First-principles data

Compound, Symmetry, Functional, Compression modulus [GPa], experimental value
hexagonal La2O3, P-3m1, "HSE06+D3, Reuss's bound, as under hydrostatic pressure", 123, "bulk modulus 102 GPa (powder, high-pressure X-ray diffraction)"
perovskite KZnF3, Pm-3m, r2SCAN meta-GGA, 85, "bulk modulus 79.97 GPa (perovskite, 295 K, adiabatic, ultrasonic pulse)"
ruthenium oxide RuO2, Pa-3, AM05, 310, bulk modulus 399 GPa (cubic Pa-3)
MnSiO3 clinopyroxene, -, "r²SCAN, Reuss's bound, as under hydrostatic pressure", 82, bulk modulus 102 GPa (clinopyroxene P21/c)